Calculated properties

With AMSET without the carriers' screening of phonons (r2SCAN's bands fitted to HSE06's, with spin-orbit coupling), we obtain for Ca3AsN in Pnma a fraction of hole scattering due to polar phonons in the pure crystal at 600 K of 99 %, a ratio of the maximum p-type power factor along the best axis to the worst-axis power factor at the same carrier concentration (AMSET, 600 K) of 1.1, a maximum p-type power factor along the best axis at 600 K from AMSET of 5.7 μW/(cm K²), a p-type conductivity at p = 10¹⁹ cm⁻³ and 600 K (AMSET) of 18 S/cm and a hole mobility at p = 10¹⁹ cm⁻³ and 600 K (AMSET) of 11 cm²/Vs. With Boltzmann equation in the hybrid HSE06, we obtain for β-niobium oxynitride (temperature: 300) a mean phonon thermal conductivity at 300 K from Boltzmann transport with the HSE06 hybrid functional of 20.57 W/m-K, a κ_L along the lowest-κ direction at 300 K (HSE06, BTE) of 19.75 W/m-K, an anisotropy factor κ_lat(max)/κ_lat(min) at T = 300 K from the BTE with the HSE06 hybrid functional of 1.07, an average phonon linewidth as a percentage of frequency at 300 K from a BTE calculation at the HSE06 level of 0.99 % and a coherence (tunnelling) conductivity normalised to total κ_L at 300 K (HSE06 + BTE) of 1.85 %. Calculations on AlVTe2O8 in P21/c with Boltzmann equation in r2SCAN+U+rVV10 yield a κ_C/(κ_P + κ_C) at T = 300 K (r2SCAN+U phonon BTE) of 15.00 %, a lowest directional κ_L at 300 K (vdW-corrected r²SCAN+U) of 2.22 W/m-K, a lattice thermal conductivity anisotropy κ_max/κ_min at 300 K (r2SCAN+U, BTE) of 1.72, an average phonon linewidth-to-frequency ratio at 300 K from r2SCAN+U+vdW of 1.9 % and an average lattice thermal conductivity at 300 K from the Boltzmann transport equation with r2SCAN+U of 3.24 W/m-K. With DD-r2SCANH with spin-orbit coupling, we obtain for kesterite Cu2BeSnSe4 an offset of the lowest direct gap above the band gap computed with DD-r²SCANH of 0.00 eV. With r2SCAN+U, we obtain for FeOBr (iron oxybromide) in Pmmn a computed smallest direct band-gap energy E_g,dir of 1.68 eV. With DFT-r2SCAN, we obtain for a (010) slab of Zr3Mn4Ge4 in Immm a work function Φ of 3.74 eV. With r2SCAN+rVV10, we obtain for CaAl12O19 in P63/mmc a ΔH_f of -3.37 eV atom⁻¹. When it is measured, the formation enthalpy is -10720 kJ/mol (298 K, alkali borate solution calorimetry at 1063 K). Calculations on Cd2BeTe3 in Cc with Boltzmann equation in r2SCAN+rVV10 yield an off-diagonal fraction κ_OD/κ_L at 300 K (BTE, r2SCAN) of 1.99 %, a κ_L anisotropy (max/min) at 300 K from the r²SCAN phonon BTE of 1.14, a lattice contribution to the thermal conductivity along the least conducting axis at 300 K, calculated by solving the BTE with the r²SCAN functional of 3.93 W/m-K, a mean relative phonon linewidth at 300 K (BTE, r2SCAN) of 1.19 % and a lattice thermal conductivity (κ_xx + κ_yy + κ_zz)/3 at 300 K (r2SCAN, BTE) of 4.13 W/m-K.